{"formula": "alpha-WB", "sg": "I41/amd", "xc": "PET-OMat-S (machine-learned potential)", "formation enthalpy [eV/atom]": -0.3, "experimental value": "formation enthalpy -63 kJ/mol (α, tetragonal Bg α-MoB-type, 298 K)"}
{"formula": "Y8FeSb3Te4", "sg": "R-3m", "xc": "PBEsol", "electronic density of states near the Fermi level (within about 0.4 eV) [states/eV per atom]": 0.556}
{"formula": "LaO4SrV", "sg": "Cmcm, orthorhombic", "xc": "PBEsol", "electronic density of states near the Fermi level (within about 0.4 eV) [states/eV per atom]": 0.334, "electron spin polarization in an energy window around E_F [%]": 53.57, "shear modulus (VRH average) [GPa]": 77.01, "Young's modulus (Voigt–Reuss–Hill average) [GPa]": 198.3, "maximum zone-centre vibrational frequency of the computational cell [1/cm]": 663.2, "maximum local spin moment [μ_B]": 1.270}
{"formula": "BaCrFeO8P2", "sg": "R3, rhombohedral", "xc": "CHGNet 0.3.0 (machine-learned potential)", "remark": "without LO-TO splitting", "highest phonon wavenumber at q = 0 (without LO–TO splitting) [1/cm]": 1030}
{"formula": "AgErS2", "sg": "R-3m, rhombohedral", "xc": "HSE06", "net spin moment [Bohr magnetons per atom]": 0.8}
{"formula": "HfNi4S4", "sg": "I-42m, tetragonal", "case": "+0.5% isotropic strain within the (110) plane", "xc": "HSE06", "electronic density of states near the Fermi level (within about 0.2 eV) [states/eV per atom]": 0.570, "ΔE vs. the undeformed cell [meV per atom]": 0.191, "⟨σ_∥⟩ (tension positive) [GPa]": 0.411}
{"formula": "Lu2O3", "sg": "Cmcm", "case": "-1% biaxial strain in the (010) plane", "xc": "r2SCAN", "cell volume per atom [Å^3/atom]": 12, "experimental value": "unstrained Lu2O3 (I213): volume 14.02 Å³/atom (diffraction)"}
{"formula": "OSc3Zn", "sg": "Cmcm, orthorhombic", "xc": "HSE06", "formation enthalpy [eV/atom]": -1.4}
{"formula": "ZrB", "sg": "Pnma", "xc": "r2SCAN", "K_0 [GPa]": 177}
{"formula": "Co2FeMnPd4", "sg": "Pmm2, orthorhombic", "case": "lattice parameters set to MnFeCo2Ni4 values", "xc": "PBEsol", "⟨d_NN⟩ [Å]": 2.409, "average nearest-neighbor distance at the 12-coordinate Pd site [Å]": 2.489}
{"formula": "MnP2SrV", "sg": "I-4m2, tetragonal", "xc": "PBEsol+DMFT", "highest long-lived on-site d-electron moment in the paramagnetic (PM) phase [μ_B]": 1.814, "largest instantaneous d-electron local moment [μ_B]": 2.552}
{"formula": "Eu3HgSTe3", "sg": "R3m, rhombohedral", "case": "+1% isotropic strain within the (11-20) plane", "xc": "PBEsol", "strain perpendicular to the (11-20) plane [%]": -0.964}
{"formula": "LaSr5", "sg": "P4/mmm, tetragonal", "xc": "WC", "formation enthalpy [eV/atom]": 0.0}
{"formula": "niobium nitride (NbN)", "sg": "Cmcm, orthorhombic", "xc": "PBEsol", "cell volume per atom [Å^3/atom]": 11, "experimental value": "NbN (Fm-3m): volume 10.52 Å³/atom (diffraction)"}
{"formula": "BPdPt", "sg": "Pmn21, orthorhombic", "xc": "r2SCAN", "cell volume per atom [Å^3/atom]": 13}
{"formula": "BaCaBi", "sg": "P4/nmm", "case": "on the lattice of BaCaSb", "xc": "PET-MAD-S 1.6 (machine-learned potential)", "elastic constant C44 [GPa]": 15.95, "Poisson's ratio (Voigt–Reuss–Hill average)": 0.253, "v_L (polycrystal) [km/s]": 3.148, "transverse sound velocity v_t of the polycrystalline aggregate [km/s]": 1.812, "θ_D from the mean sound velocity [K]": 179.7}
{"formula": "chalcopyrite silver thiogallate", "sg": "I-42d, tetragonal", "case": "-1.6% isotropic strain within the (110) plane", "xc": "PBEsol", "remark": "doubtful: two programs disagree under PBEsol", "ΔE vs. the undeformed cell [meV per atom]": 4.008}
{"formula": "Al3CoIr8Ti4", "sg": "P4/mmm, tetragonal", "case": "8 GPa", "xc": "HSEsol", "cell volume per atom [Å^3/atom]": 13}
{"formula": "Br6K2LiSc", "sg": "P4/mcc, tetragonal", "xc": "HSE06", "optical absorption threshold at 10 per micron [eV]": 4.037, "power reflection coefficient at 589 nm [%]": 9.317, "index of refraction at 589 nm": 1.879, "absorption index k at 589 nm": 0.000, "index of refraction at 193 nm": 1.729, "absorption index k at 193 nm": 0.361}
{"formula": "Li2MgS3SeZr", "sg": "Pm, monoclinic", "xc": "HSE06", "remark": "doubtful: it includes the strain energy of another functional's geometry", "formation enthalpy [eV/atom]": -1.6}
{"formula": "ferroelectric lithium tantalate", "sg": "R3c, rhombohedral", "xc": "PBEsol", "lattice parameter along the a axis [Å]": 5.144, "unit cell dimension c [Å]": 13.78, "theoretical density [g/cm³]": 7.442, "⟨d_NN⟩ [Å]": 1.945, "experimental value": "a = 5.143, c = 13.756 Å (single crystal), density 7450 kg/m³ (single crystal, trigonal 3m)"}
{"formula": "As2O8PbTi", "sg": "C2/m, monoclinic", "case": "+3% isotropic strain within the (010) plane", "xc": "MGGAC", "remark": "doubtful", "direction-averaged hole mass m_h (harmonic mean) [mₑ]": 2.381}
{"formula": "Te3V", "sg": "Cmcm, orthorhombic", "case": "0.5 GPa", "xc": "LDA", "electronic density of states near the Fermi level (within about 0.2 eV) [states/eV per atom]": 0.505}
{"formula": "ordered Ba0.5Sr0.5Nb2O6", "sg": "P2/m, monoclinic", "case": "-2.4% isotropic strain within the (100) plane", "xc": "PBEsol", "remark": "doubtful", "direction-averaged hole mass m_h (harmonic mean) [mₑ]": 1.777}
{"formula": "La2WO6", "sg": "Pmn21", "case": "-2.25% biaxial strain in the (001) plane, other dimensions held", "xc": "TASK", "calculated direct gap E_g,dir [eV]": 3.865}
{"formula": "AsCu3S4", "sg": "P-43m, cubic", "case": "+1% isotropic strain within the (111) plane", "xc": "PET-MAD-S 1.6 (machine-learned potential)", "cell volume per atom [Å^3/atom]": 18, "experimental value": "unstrained AsCu3S4 (Pmn21): volume 18.27 Å³/atom (diffraction)"}
{"formula": "AlCuFeRu", "sg": "F-43m, cubic", "xc": "PBEsol+SOC", "electronic density of states near the Fermi level (within about 0.2 eV) [states/eV per atom]": 0.845, "maximum local spin moment [μ_B]": 2.339, "maximum absolute site-resolved orbital moment m_orb [μ_B]": 0.068}
{"formula": "AsBa2Pd6Si", "sg": "R-3m, rhombohedral", "xc": "HSE06", "remark": "without LO-TO splitting", "highest phonon wavenumber at q = 0 (without LO–TO splitting) [1/cm]": 413}
{"formula": "δ-Al3Ni2", "sg": "P-3m1", "case": "+2.25% shear strain between [1-100] and [0001]", "xc": "HSE06", "electronic density of states near the Fermi level (within about 0.2 eV) [states/eV per atom]": 0.204}
{"formula": "InLi2Pt", "sg": "F-43m, cubic", "xc": "PET-OMat-S (machine-learned potential)", "cell volume per atom [Å^3/atom]": 16}
{"formula": "Ca4MgS6Sr", "sg": "C2/m, monoclinic", "xc": "SevenNet-0+D3(BJ) (machine-learned potential)", "remark": "without LO-TO splitting", "highest phonon wavenumber at q = 0 (without LO–TO splitting) [1/cm]": 282}
{"formula": "F8TlV", "sg": "Amm2, orthorhombic", "case": "lattice parameters set to TlNbF8 values", "xc": "r2SCAN", "50th-percentile optical transition energy [eV]": 6.242}